Simulation summary

calcium magnesium nitride (CaMg$_{2}$N$_{2}$) (P$\bar{3}$m1, trigonal), -2.25% uniaxial strain along [0001] by GGA-PBEsol => theoretical E$_{g}$^dir 2.203 eV; vs measured: unstrained CaMg2N2 (P-3m1): band gap 3.25 eV (powder, optical reflectance)
CdGaAsS (R3m) by HLE16 => theoretical E$_{g}$^dir 1.153 eV
Mg$_{2}$CaH$_{6}$ (P4/mmm, tetragonal) by PBE0 => theoretical E$_{g}$^dir 4.150 eV
delafossite silver indium oxide, -0.8% biaxial strain in the (11-20) plane by HSE => theoretical E$_{g}$^dir 2.659 eV; vs measured: unstrained AgInO2 (3-layer polytype, R-3m): smallest direct gap 3.0 eV (powder, diffuse reflectance)
orthorhombic AgCNS by M05-2X => theoretical E$_{g}$^dir 6.101 eV
AuNa$_{2}$Cl (Fm$\bar{3}$m, cubic) by HSEsol => theoretical E$_{g}$^dir 1.998 eV, elastic constant C$_{11}$ 59.57 GPa, elastic constant C$_{12}$ 8.00 GPa, elastic constant C$_{44}$ 0.15 GPa
MgCdO2 (R3m) by DFT-LDA => theoretical E$_{g}$^dir 0.688 eV
GaCl$_{2}$I (P$\bar{1}$, triclinic), at 2 GPa by M06 => theoretical E$_{g}$^dir 4.889 eV
KGeNO (Pmmn, orthorhombic) by HSE => theoretical E$_{g}$^dir 2.790 eV
IrTaSi (F$\bar{4}$3m, cubic), -2.25% biaxial strain in the (001) plane by evGW0@r²SCAN => theoretical E$_{g}$^dir 1.893 eV
ordered Sc$_{0.5}$Ga$_{0.25}$Al$_{0.25}$N (P4/mmm, tetragonal), at 5 GPa by HLE17 => theoretical E$_{g}$^dir 1.232 eV
3R-molybdenum(IV) telluride, +3% biaxial strain in the (0001) plane, other dimensions held by GW (G0W0@r²SCAN) => theoretical E$_{g}$^dir 1.171 eV; vs measured: unstrained MoTe2 (P63/mmc): smallest direct gap 1.03 eV (room-temperature photoluminescence)
Ti$_{2}$Ba$_{3}$O$_{7}$ (Fmm2, orthorhombic), at 2.5 GPa by HSE => theoretical E$_{g}$^dir 3.604 eV
In$_{2}$Tl$_{3}$Cl$_{2}$Br$_{3}$ (Cm, monoclinic) by MVS => theoretical E$_{g}$^dir 1.988 eV
FrRbAg2Te2 (P-3m1), +2.25% shear strain between [11-20] and [1-100] by r²SCAN => theoretical E$_{g}$^dir 0.770 eV
CaHfSi2O7 (C2) by DFT-LDA => theoretical E$_{g}$^dir 4.991 eV
ordered AlP$_{0.5}$Sb$_{0.5}$ (R3m, rhombohedral), +1.2% biaxial strain in the (0001) plane by LAK => theoretical E$_{g}$^dir 0.916 eV
ZnCd$_{3}$Mg$_{2}$Se$_{6}$ (P$\bar{4}$m2, tetragonal) by DD-r²SCANH => theoretical E$_{g}$^dir 2.756 eV
AlAuS$_{2}$ (R$\bar{3}$m, rhombohedral) by HSE03+SOC => theoretical E$_{g}$^dir 2.649 eV
Pb3CdS2Se2 (R3m) by revM11 => theoretical E$_{g}$^dir 5.848 eV
lutetium orthoaluminate (LuAlO$_{3}$) (P2$_{1}$/m, monoclinic) by r²SCAN => theoretical E$_{g}$^dir 4.758 eV
YIn$_{2}$Sc$_{4}$N$_{7}$ (R3m, rhombohedral) by HSE => theoretical E$_{g}$^dir 2.465 eV
AuGaTe2 (P1), -0.5% biaxial strain in the (001) plane by r²SCAN+D3(BJ) => theoretical E$_{g}$^dir 1.002 eV
HgBa$_{2}$Te$_{2}$F$_{2}$ (P$\bar{4}$m2, tetragonal) by GGA-PBEsol => theoretical E$_{g}$^dir 1.123 eV
rutile germanium(IV) oxide, -1% uniaxial strain along [001] by AM05 => theoretical E$_{g}$^dir 1.763 eV; vs measured: unstrained GeO2 (rutile, P42/mnm): band gap 4.68 eV
LuNaP$_{2}$O$_{6}$ (R3, rhombohedral) by GAM => theoretical E$_{g}$^dir 1.738 eV
ordered In$_{0.8}$Ga$_{0.2}$P (I$\bar{4}$, tetragonal), -3% uniaxial strain along [100] by HLE17 => theoretical E$_{g}$^dir 1.038 eV; vs measured: unstrained In0.8Ga0.2P (alloy, F-43m): band gap 1.54 eV (single crystal, 300 K, direct, absorption)
GaCu$_{2}$ScO$_{4}$ (P$\bar{3}$m1, trigonal), +1.5% biaxial strain in the (0001) plane by HSE => theoretical E$_{g}$^dir 3.456 eV
PbK$_{2}$STe (P2$_{1}$/m, monoclinic) by HISS+SOC => theoretical E$_{g}$^dir 1.771 eV
silver aluminium oxide (AgAlO$_{2}$) (P6$_{3}$/mmc, hexagonal) by DFT-LDA => theoretical E$_{g}$^dir 2.502 eV
ordered Sn$_{0.75}$Ge$_{0.25}$O$_{2}$ (P$\bar{4}$m2, tetragonal), +1% biaxial strain in the (110) plane by HSE => theoretical E$_{g}$^dir 3.287 eV
TlPtHfLi (F$\bar{4}$3m, cubic) by r²SCAN => theoretical E$_{g}$^dir 1.968 eV